Computed values

| Crystal | Space group | Case | Theory | Remark | CBM depth below vacuum [eV] | measured |
|---|---|---|---|---|---|---|
| tetragonal magnesium difluoride(001) | - | 4.6 Å film | rVV10 | - | 2.29 | - |
| Ge4STe2Se | - | 2D sheet | DFT-PBEsol | - | 3.38 | - |
| ScGe2SbSe5 | P3m1 | 2D sheet, 1 layer | rev-vdW-DF2 | doubtful | 4.34 | - |
| MgZnO2(110) | P4/mmm | 8.5 Å film | DFT (LDA) | - | 3.02 | - |
| rutile titania(100) | P4_2/mnm | 13.8 Å film | HSEsol | - | 5.00 | TiO2 (rutile, P42/mnm): electron affinity = 3.9 eV (approximate) |
| In3GaTeSe3 | Cm | sheet, 2 layers | HSE06@PBE | doubtful | 4.43 | - |
| rock-salt barium monotelluride(110) | Fm-3m | 9.8 Å film | HSEsol | - | 2.37 | BaTe (cubic, Fm-3m): electron affinity = 1.43 eV (298 K) |
| Ga2PSb(11-20) | R3m | 8.3 Å film | PBE+D4 | - | 3.93 | - |
| Au2O3 | Fdd2 | (010) surface, 9.6 Å film | DFT-PBE | - | 6.13 | - |
| aluminium oxide (Al2O3) | R-3 | (11-20) slab, 4.8 Å film | DFT-PBEsol | - | 3.52 | Al2O3 (phase not stated): electron affinity = 1.92 eV |
| cerussite (PbCO3) | Pnma | (001) surface, 12.8 Å film | HSE06@PBE | - | 2.32 | - |
| AgGaSeTe(11-20) | P3m1 | 3.8 Å film | DFT (LDA) | doubtful: the cells may differ in a second way, such as a distortion that only some of them made, so their differences needn't come from the stated change | 4.25 | - |
| SiGe(11-20) | R-3m | 7.9 Å film, hydrogen-capped | DFT-PBE | - | 3.36 | - |
| β-tin(IV) nitride(0001) | P6_3/m | 3.5 Å film | DFT-PBE | - | 4.91 | - |
| GaAlN2(11-20) | P3m1 | 9.5 Å film | DFT (LDA) | - | 3.92 | - |
| PdTeSe(11-20) | P3m1 | 3.9 Å film | DFT-r2SCAN | - | 4.10 | - |
| tin(IV) sulfide (SnS2) | Fd-3m | (001) slab, 7.8 Å film | DFT-PBE | - | 4.88 | SnS2 (2H polytype, hexagonal layered, P-3m1): electron affinity = 4.16 eV (single crystal, (001) face, 300 K, IPES and XPS secondary electron cut-off) |
| carborundum (SiC) | P-6m2 | (11-20) slab, 9.3 Å film | vdW-DF | - | 4.25 | SiC (4H, P63mc): electron affinity = 3.2 eV |
| boron nitride (BN) | Fmm2 | 2D sheet, 3 layers | rSCAN | - | 1.67 | BN (cubic, F-43m): electron affinity = -0.3 eV |
| hexagonal molybdenum(IV) telluride | - | 2D sheet, 3 layers | rev-vdW-DF2 | - | 4.02 | MoTe2 (P63/mmc): electron affinity = 4.14 eV (film, 5.6 nm, UPS valence edge combined with the Tauc gap) |
| SnGeSi4(11-20) | P3m1 | 8.1 Å film, hydrogen-capped | SCAN | - | 3.41 | - |
| InGa2SbAs2(11-20) | P3m1 | 4.3 Å film | DFT (LDA) | - | 3.88 | - |
| platinum(IV) sulfide (PtS2) | P-3m1 | 2D sheet, 4 layers | r2SCAN+rVV10 | - | 4.93 | - |
| CuAlTe2 | I-42d | (110) surface, 8.5 Å film | DFT-HSE06 | - | 4.01 | - |